Simulation summary

PBEsol gives a Ni-for-Co substitution (Ni(Co)) in rhombohedral Fe3Co (space group R-3m) (with 12.5% nickel) an a-axis lattice constant of 7.911 angstrom, a c-axis lattice parameter of 2.427 angstrom, an average distance from the impurity site to the 8 nearest atoms of 2.440 angstrom and a change in average atomic volume of -0.063 %.

PBE+D3(BJ) predicts that a substitutional I dopant (I(Te)) in Te-I (1 of 27 replaced) (remark: doubtful: the k-mesh, or the interpolation on it, may be too coarse) has an a-axis lattice constant of 4.306 angstrom, a c-axis lattice parameter of 6.100 angstrom, an average distance from the impurity site to the 2 nearest atoms of 3.095 angstrom and a change in average atomic volume of -0.378 %.

PBEsol gives orthorhombic CaBi2 (space group Cmcm) an a-axis lattice constant of 4.723 angstrom, a lattice parameter b of 16.84 angstrom, a c-axis lattice parameter of 4.507 angstrom, a ρ of 8.489 g cm⁻³, an average nearest-neighbor distance of 3.252 angstrom and a minimum interatomic distance of 3.176 angstrom. Experimentally, CaBi2 (Cmcm) has a = 4.721, c = 4.619 Å (ZrSi2-type orthorhombic, 273 K, Cmcm setting, powder X-ray diffraction, on the paper's own axes).

PBEsol predicts that a Sn-for-Ga substitution (Sn(Ga)) (site 2 of 6) in trigonal Ga6N5As (space group P3m1) (with 5.56% tin) has an a-axis lattice constant of 3.279 angstrom, a c-axis lattice parameter of 16.88 angstrom, an average distance from the impurity site to the 4 nearest atoms of 2.153 angstrom and a change in average atomic volume of 1.651 %.